First-principles data

Calculations on tetragonal SrHfO$_3$ (I4/mcm) with LDA yield a calculated VBM–CBM gap of 4.10 eV. As measured, SrHfO3 (cubic perovskite, Pm-3m) has a band gap of 6.1 eV. With r2SCAN+D3(BJ), we obtain for ScSiTe$_3$ (P-31m) an E$_f$ of -0.81 eV atom⁻¹. Calculations on tetragonal Zn$_2$TiO$_4$ ((001)-plane biaxial strain: -1.5%) with PBEsol yield a V/N of 10.6 Å³ per atom. In the lab, unstrained Zn2TiO4 (P4322) shows a volume of 10.81 Å³/atom (diffraction). With MACE-MPA-0 (machine-learned potential), we obtain for Rh$_5$Al$_3$ (Cmmm) a bulk modulus of 214 GPa.